Within r2SCAN, CaFe2P4 in I4/mmm, No. 139 is found to have a formation energy per atom of -0.55 eV atom⁻¹.
BaPdTe in F-43m, No. 216 was studied in PBE, where its formation energy per atom equals -1.02 eV atom⁻¹.
O3-type CrNaO2 was studied in r²SCAN+rVV10, where its formation energy per atom equals -2.33 eV atom⁻¹. When it is measured, the formation enthalpy is -876.5 kJ/mol (298 K, Kubaschewski's thermochemical tables).
Within HSE06, HgSnTe4Tl2 in I-42m, No. 121 is found to have a formation energy per atom of -0.31 eV atom⁻¹.
Within r²SCAN+rVV10, CsTaTe3 in P63/mmc, No. 194 is found to have a formation energy per atom of -0.74 eV atom⁻¹.
SrFeAsF in P4/nmm was studied in r2SCAN, where its formation energy per atom equals -2.03 eV atom⁻¹.
Cl3O3S2 in P-1, No. 2 was studied in r²SCAN+D4, where its formation energy per atom equals -0.67 eV atom⁻¹.
Within r²SCAN+U, BiCrO12Sr3Tc3 in R3, No. 146 is found to have a formation energy per atom of -2.33 eV atom⁻¹.
Within r2SCAN, Ir3Al5 in P63/mcm is found to have a formation energy per atom of -0.72 eV atom⁻¹.
Within r2SCAN, AsCaEu in R3m, No. 160 is found to have a formation energy per atom of -1.04 eV atom⁻¹.
Within PBE, Heusler Rh2MnGe in Fm-3m is found to have a formation energy per atom of -0.41 eV atom⁻¹.
Within r2SCAN, Hf2TaOs5Ga2 in R-3m is found to have a formation energy per atom of -0.45 eV atom⁻¹.
Within r2SCAN, AgBiO2 in C2/c, No. 15 (nonmagnetic calculation) is found to have a formation energy per atom of -0.80 eV atom⁻¹.
Within r2SCAN, Bi2O11Ra4Sr2 in C2, No. 5 is found to have a formation energy per atom of -2.26 eV atom⁻¹.
Within r2SCAN, MgO6Pb2Te in R-3, No. 148 is found to have a formation energy per atom of -1.62 eV atom⁻¹.
Within r²SCAN+rVV10, Mg2Se4Si in I-4, No. 82 is found to have a formation energy per atom of -1.01 eV atom⁻¹.